Computed values

Compound & Symmetry & System & lab value & Theory & Remark & Result \\
\hline
Al$_5$CuRh$_4$ & P$\bar{6}$m2 & - & - & MS-PBEl & - & mean atomic volume 14.0 Å³ per atom \\
GaCo$_2$Y$_3$ & P4/mmm & -0.75% biaxial strain in the (001) plane & - & r²SCAN+rVV10 & - & mean density of states in a window of roughly ±0.2 eV centred on E$_F$ 0.491 states/eV per atom; spin polarization near the Fermi level -3.45 %; highest spin moment of any atom 1.506 Bohr magnetons \\
K$_2$Ca$_2$SbBi & P4mm & - & - & r²SCAN & - & unit-cell edge length a 5.360 Å; lattice constant c 8.345 Å; theoretical density 3.388 g/cm3; ⟨d$_{NN}$⟩ 3.304 Å \\
WCd$_2$MgO$_6$ & R3 & at 10 GPa & - & HSE06 & - & computed smallest direct gap 4.220 eV \\
Rh2CuGe & Fm-3m & - & - & r²SCAN & without LO-TO splitting & ω$_{max}$(Γ) 229 1/cm \\
Zn$_3$PtCuMg & Amm2 & - & - & LDA & - & mean density of states in a window of roughly ±0.4 eV centred on E$_F$ 0.347 states/eV per atom \\
AlLaSe$_2$ & P2$_1$/m & - & - & LDA & doubtful: it includes the strain energy of another functional's geometry & enthalpy of formation -1.35 eV atom⁻¹ \\
AgNaF$_6$ & R$\bar{3}$m & at 1.5 GPa & - & vdW-DF-cx & - & mean atomic volume 12.9 Å³ per atom \\
PbZr$_2$Ba$_3$O$_9$ & P$\bar{3}$m1 & -2.25% biaxial strain in the (0001) plane, other dimensions held & - & r²SCAN & without LO-TO splitting & ω$_{max}$(Γ) 830 1/cm \\
InAsS4 & I-4 & - & - & GGA-PBEsol & without LO-TO splitting & ω$_{max}$(Γ) 399 1/cm \\
GeSi$_4$ & I$\bar{4}$m2 & - & Si0.8Ge0.2 (alloy, amorphous): optical gap 1.62 eV (film, hydrogenated (a-Si1-xGex:H), glow discharge) & LDA & - & computed band-gap energy 0.45 eV \\
TaHfN & Pmn2$_1$ & - & - & HSE06 & - & mean atomic volume 14.1 Å³ per atom \\
SnZnCa & P6$_3$/mmc & - & SnZnCa (P63mc): volume 23.86 Å³/atom (diffraction) & GGA-PBEsol & - & mean atomic volume 23.6 Å³ per atom \\
WV$_3$Si$_2$C$_2$ & P3m1 & - & - & optB88-vdW & - & mean density of states in a window of roughly ±0.2 eV centred on E$_F$ 0.590 states/eV per atom \\
Hf$_3$Sc$_2$N$_4$ & P$\bar{3}$m1 & - & - & PET-OMAD-S (machine-learned potential) & - & mean atomic volume 12.5 Å³ per atom \\
AuCa$_2$Sr & P4mm & - & - & BLYP & - & mean density of states in a window of roughly ±0.2 eV centred on E$_F$ 0.846 states/eV per atom; Fermi velocity averaged over the Fermi surface 3.616 10⁵ m/s; direction-averaged Drude plasma frequency 3.542 eV; bare in-plane plasma frequency ω$_p$,ab 3.457 eV; c-axis unscreened plasma energy 3.707 eV; direction-averaged ρλ 20.43 10⁻¹⁶ Ω m² \\
Ca3PbS4 & P4/mmm & - & - & HSE06 & - & computed smallest direct gap 1.761 eV \\
ZnHgCd$_2$Te$_4$ & P3m1 & +6.75% shear strain between [0001] and [11-20] & - & GGA-PBEsol & - & E(ε) − E(0) 5.841 meV/atom; shear stress τ 0.845 GPa \\
Pb$_5$S$_2$SeTe$_2$ & C2/m & - & - & r²SCAN & - & enthalpy of formation -0.59 eV atom⁻¹ \\
Al$_2$GaSb$_3$ & C222$_1$ & - & - & HSE06 & - & computed band-gap energy 1.52 eV \\
Zn$_5$CdSe$_6$ & R3m & - & - & r²SCAN & - & theoretical density 5.335 g/cm3; ⟨d$_{NN}$⟩ 2.465 Å; unit-cell edge length a 4.050 Å; lattice constant c 60.02 Å; average distance from the Se site to its 4 nearest neighbors 2.489 Å \\
TlRh$_2$CaSi & I4mm & at 5 GPa & - & OFR2 & - & mean density of states in a window of roughly ±0.2 eV centred on E$_F$ 0.393 states/eV per atom \\
Cu$_3$Sc$_2$YO$_6$ & C2/m & - & - & AM05 & - & highest Γ-point phonon frequency of the simulation cell 682.0 1/cm; excess enthalpy over a mechanical mixture of R$\bar{3}$m ScCuO$_2$ and R$\bar{3}$m YCuO$_2$ 11.84 meV/atom \\
RhCdF$_6$ & R$\bar{3}$ & - & - & PBEsol+SOC & - & mean density of states in a window of roughly ±0.2 eV centred on E$_F$ 0.778 states/eV per atom; highest spin moment of any atom 0.621 Bohr magnetons; highest atom-resolved orbital moment m$_L$ in absolute value 0.220 Bohr magnetons \\